Computed values

[SevenNet-0 (machine-learned potential)] BaCaFeH6 [F-43m, No. 216]: formation energy from the elements = -0.5 eV/atom
[DFT (LDA)] HgBr2 [P42/nmc]: mean atomic volume = 30 Å^3/atom [expt.: HgBr2 (Cmc21): volume = 32.73 Å³/atom (diffraction)]
[AM05] Bi2Mn3Zr3 [R32, No. 155], no spin: average DOS within approximately ±0.4 eV of the Fermi level = 1.182 states/eV per atom
[DFT (PBEsol)] C2HfW [R-3m, No. 166]: average DOS within approximately ±0.2 eV of the Fermi level = 0.274 states/eV per atom, Fermi-surface average of vF = 6.222 10⁵ m/s
[PBE0@PBE] ordered In1.5Al0.5O3 [Cm, No. 8], at 4 GPa: theoretical energy band gap = 3.8 eV
[DFT (PBEsol)] C2CrNb [P4/mmm, No. 123] (remark: without LO-TO splitting): ω_max(Γ) = 666 cm-1
[DFT (LDA)] MoO3-II [P21/m, No. 11]: lowest q = 0 optical phonon frequency ν_opt (minus sign if imaginary) = 100.4 cm-1
[SevenNet-l3i5 (machine-learned potential)] HfO8Si2Sn [P2, No. 3]: formation energy from the elements = -2.4 eV/atom
[DFT (PBE)] L10 GaTi: mean atomic volume = 16 Å^3/atom
[PET-OMat-S (machine-learned potential)] spinel CdIn2Se4: Hill-averaged shear modulus GH = 14.24 GPa, VRH Young's modulus = 39.06 GPa, single-crystal elastic constant C11 = 60.48 GPa, single-crystal elastic constant C12 = 45.79 GPa, single-crystal elastic constant C44 = 22.13 GPa, νH = 0.372
[vdW-DF] AgAsO4Rb2 [P21/m, No. 11] (remark: doubtful: it includes the strain energy of another functional's geometry): formation energy from the elements = -1.4 eV/atom
[DFT (PBE)] parascandolaite (F3KMg), +2.4% biaxial strain in the (001) plane: static dielectric constant = 8 [expt.: unstrained F3KMg (Pm-3m): static permittivity = 5.39 (single crystal, infrared reflectivity at room temperature)]
[DFT (r2SCAN)] A15 Ti3Ir [Pm-3n], -1% biaxial strain in the (111) plane: cell length a = 5.001 Å, D_calc = 8.920 g/cm³, mean nearest-neighbor separation = 2.562 Å, shortest bond length from Ti to its first coordination sphere = 2.504 Å, maximum first-shell bond length around titanium = 3.134 Å, out-of-plane strain ε⊥ for the (111) orientation = 2.069 % [expt.: unstrained Ti3Ir (A15, Pm-3n): a = 5.009 Å]
[rev-vdW-DF2] Pt3Se4Te2 [P3m1, No. 156], -1% biaxial strain in the (0001) plane: mean atomic volume = 22 Å^3/atom
[PBE+D3(BJ)] CdO6Sn3Zn2 [P4mm, No. 99]: cell length a = 3.958 Å, c lattice constant = 11.94 Å, D_calc = 6.170 g/cm³, mean nearest-neighbor separation = 2.143 Å
[hybrid DFT (HSE06)] LaLuO3 [P3m1, No. 156], on the lattice of LaScO3: theoretical lowest direct band-gap energy E_dir = 6.100 eV [expt.: LaLuO3 (Pnma): optical gap = 5.6 eV (at an unstated temperature, on a single crystal)]
[r2SCAN+D4] BiBrSe [Pnma, No. 62], on the lattice of BiSBr: hole effective mass mh* harmonically averaged over directions = 0.550 mₑ
[DFT (PBEsol)] BaMn2O5Y [P4/mmm, No. 123] (remark: not the ground state): cell length a = 3.876 Å, c lattice constant = 7.383 Å, D_calc = 6.228 g/cm³, mean nearest-neighbor separation = 2.099 Å, shortest bond length from Mn to its first coordination sphere = 1.954 Å, maximum first-shell bond length around manganese = 2.024 Å
[PET-OMat-S (machine-learned potential)] ordered Ta0.375Nb0.625P [P3m1, No. 156]: bulk modulus B = 190 GPa
[DFT (PBE)] CoNiSi4 [R-3m]: cell length a = 3.803 Å, c lattice constant = 18.67 Å, D_calc = 4.899 g/cm³, mean nearest-neighbor separation = 2.311 Å, shortest bond length from Ni to its first coordination sphere = 2.342 Å, maximum first-shell bond length around nickel = 2.368 Å
[DFT (PBEsol)] ZrTaCSi [R3m]: formation energy from the elements = -0.6 eV/atom
[DFT (PBE)] TaNbAsP [Imm2], -1% biaxial strain in the (001) plane: maximum first-shell bond length around arsenic = 2.619 Å, out-of-plane strain ε⊥ for the (001) orientation = 1.010 %
[DFT (PBEsol)] AlAs3Ga2 [P-4m2, No. 115], +3% biaxial strain in the (110) plane: mean atomic volume = 24 Å^3/atom
[DFT (PBEsol)] Al6Se7 [P21/m, No. 11]: D_calc = 4.426 g/cm³, mean nearest-neighbor separation = 2.528 Å, cell length a = 8.721 Å, lattice parameter b = 3.787 Å, c lattice constant = 16.50 Å, lattice angle β of the conventional cell = 100.3 °
[DFT (r2SCAN)] HgPbTe2 [R-3m, No. 166]: formation energy from the elements = -0.2 eV/atom
[DFT (r2SCAN)] NbSb2 [C2/m, No. 12], -1.6% biaxial strain in the (010) plane: maximum first-shell bond length around antimony = 3.032 Å, out-of-plane strain ε⊥ for the (010) orientation = 1.276 %
[MACE-MPA-0 (machine-learned potential)] Sr2ZrTiO6 [I4/m], +1.5% biaxial strain in the (001) plane, other dimensions held: elastic strain energy = 6.221 meV per atom, average in-plane stress (σxx + σyy)/2 (tensile > 0) = 4.822 GPa
[PET-OMAD-S (machine-learned potential)] TiNb2N3 [P-3m1]: mean atomic volume = 10 Å^3/atom
[DFT (PBE)] Mn2CoGaN [P4/mmm], +2.25% shear strain between [100] and [001]: average DOS within approximately ±0.2 eV of the Fermi level = 0.848 states/eV per atom, spin polarization near EF = 8.11 %, maximum local spin moment = 1.365 μB, elastic strain energy = 1.411 meV per atom, shear stress = 1.857 GPa
[PBE+U] AgLi2NiO3 [Pm, No. 6]: maximum local spin moment = 1.720 μB
[DFT (PBEsol)] L12 Co3Ti [Pm-3m, No. 221]: average DOS within approximately ±0.2 eV of the Fermi level = 1.324 states/eV per atom, Fermi-surface average of vF = 2.307 10⁵ m/s, spin polarization near EF = -42.26 %, maximum local spin moment = 0.915 μB, ħω_p (directional average) = 5.032 eV, ρ0λ averaged over transport directions = 6.569 10⁻¹⁶ Ω m²
[DFT (PBEsol)] N2Rb [I4/mmm, No. 139], -0.75% biaxial strain in the (100) plane: mean atomic volume = 21 Å^3/atom